SnPb$_{4}$S$_{2}$Se$_{3}$ (Cm)
functional: PET-OMat-S (machine-learned potential)
V/N: 28.4 Å3/atom

SnGa$_{3}$Pd$_{2}$Sc$_{6}$ (I4mm)
functional: HSE06
V/N: 19.3 Å3/atom

WMoRhCo5 (Amm2)
functional: PET-OMat-S (machine-learned potential)
V/N: 12.0 Å3/atom

Hg$_{3}$CdTe$_{4}$ (Amm2)
functional: MACE-MPA-0+D3(BJ) (machine-learned potential)
V/N: 37.3 Å3/atom

AgAl2CuTe4 (I-4)
functional: GGA-PBEsol
V/N: 28.3 Å3/atom

In$_{5}$Ni$_{6}$Mg (C2/m)
functional: r²SCAN
V/N: 14.9 Å3/atom

Y$_{2}$CBrCl (P1)
functional: PET-MAD-S 1.6+D3(BJ) (machine-learned potential)
V/N: 22.9 Å3/atom

Ga$_{2}$S$_{2}$Te (Cc)
functional: r2SCAN+D4
V/N: 25.4 Å3/atom

YbGdCu4 (I-4m2)
functional: MACE-MPA-0 (machine-learned potential)
V/N: 17.1 Å3/atom

Pd8In (I4/mmm)
functional: r²SCAN
V/N: 15.4 Å3/atom

Sc4TiIn5 (P4/mmm)
functional: GGA-PBEsol
V/N: 20.9 Å3/atom

Cu$_{3}$Ti$_{3}$Ta (P6mm)
functional: PET-OMAD-S (machine-learned potential)
V/N: 14.3 Å3/atom

Y$_{4}$CSe$_{2}$ (Cmmm)
functional: PET-OMAD-S (machine-learned potential)
V/N: 24.4 Å3/atom

NbTa$_{2}$Ti$_{3}$Ge$_{4}$ (Amm2)
functional: GGA-PBEsol
V/N: 15.9 Å3/atom

Ga$_{8}$Ni$_{3}$CoBa$_{4}$ (Cm)
functional: PET-OMat-S (machine-learned potential)
V/N: 22.5 Å3/atom

Ni$_{7}$As$_{2}$Te (I4/mmm)
functional: GGA-PBEsol
V/N: 12.9 Å3/atom

AgCu$_{3}$Br$_{2}$Cl$_{6}$ (Cm)
functional: r2SCAN+D3(BJ)
V/N: 23.1 Å3/atom

AgPdF$_{4}$ (C2/m)
functional: GGA-PBEsol
V/N: 14.4 Å3/atom

Mo$_{5}$Ti$_{4}$ (I4/mmm)
functional: PET-MAD-S 1.6 (machine-learned potential)
V/N: 16.1 Å3/atom

AlLiP$_{2}$S$_{6}$ (C2/c)
functional: HSE06+D3
V/N: 20.7 Å3/atom

Au$_{2}$RhSc (I$\bar{4}$m2)
functional: r²SCAN
V/N: 16.7 Å3/atom

SnTiZn$_{2}$Na$_{4}$S$_{2}$Se$_{6}$ (Cm)
functional: MACE-MPA-0+D3(BJ) (machine-learned potential)
V/N: 24.1 Å3/atom

InClBr$_{2}$ (C2)
functional: rVV10
V/N: 30.1 Å3/atom

GaPt$_{8}$ (I4/mmm)
functional: GGA-PBEsol
V/N: 14.9 Å3/atom

Ga$_{4}$InAlTe$_{3}$S$_{3}$ (Cm)
functional: PET-OMat-S+D3(BJ) (machine-learned potential)
V/N: 25.6 Å3/atom

Sn$_{3}$FeCa (I4mm)
functional: MACE-MPA-0 (machine-learned potential)
V/N: 24.7 Å3/atom

ZnNi$_{2}$Co (I4/mmm)
functional: GGA-PBEsol
V/N: 10.9 Å3/atom

V$_{4}$N$_{5}$ (I4/m)
functional: PET-MAD-S 1.6 (machine-learned potential)
V/N: 9.0 Å3/atom

ZrHfGe$_{2}$O$_{8}$ (Imm2)
functional: SevenNet-0 (machine-learned potential)
V/N: 11.4 Å3/atom

W$_{2}$CuYO$_{8}$ (P$\bar{1}$)
functional: PET-OMat-S (machine-learned potential)
V/N: 13.5 Å3/atom
experimental value: W2CuYO8 (P1): volume = 12.59 Å³/atom (diffraction)

Sn$_{2}$ZnAg$_{6}$ (Immm)
functional: PET-OMat-S (machine-learned potential)
V/N: 20.0 Å3/atom

Zr$_{8}$C$_{4}$N (R$\bar{3}$m)
functional: HISS
V/N: 15.6 Å3/atom